DFT results

With DD-r²SCANH with spin-orbit coupling, we obtain for SrZrGeO$_5$ (C2/c, no. 15) a calculated band gap E$_g$ of 6.91 eV.
With r²SCAN+rVV10, we obtain for Cs$_4$CaF$_6$ (R$\bar{3}$c, no. 167) an elastic shear modulus of 13 GPa and an elastic modulus of 35 GPa.
With DFT (LDA), we obtain for Pb$_{31}$VSe$_{32}$ (Pm$\bar{3}$m, no. 221) a calculated band gap E$_g$ of 0.00 eV.
Calculations on Ag$_2$BeSiO$_4$ (I$\bar{4}$, no. 82) with DFT (r2SCAN) yield a crystal density of 5.92 g/cm3, an energy relative to competing phases of 9 meV/atom and a cohesive energy of 5.13 eV/atom.
With DFT (r2SCAN), we obtain for CaSnTeO$_6$(10$\bar{1}$2) (P312, no. 149) (remark: may be polar) a specific surface energy of 1.20 J/m².
With r²SCAN+rVV10, we obtain for monoclinic InGaO$_3$ (C2/m, no. 12) a V/N of 12.2 Å³ per atom. Experiment gives InGaO3 (P63/mmc) a volume of 11.42 Å³/atom (diffraction).
Calculations on InGaO$_2$ (Pbca, no. 61) with DFT (r2SCAN) (remark: without LO-TO splitting) yield a maximum zone-center phonon frequency (no LO-TO splitting) of 797 cm-1.
With DFT (r2SCAN), we obtain for HfZrO4 (P21/c) a compression modulus of 198 GPa.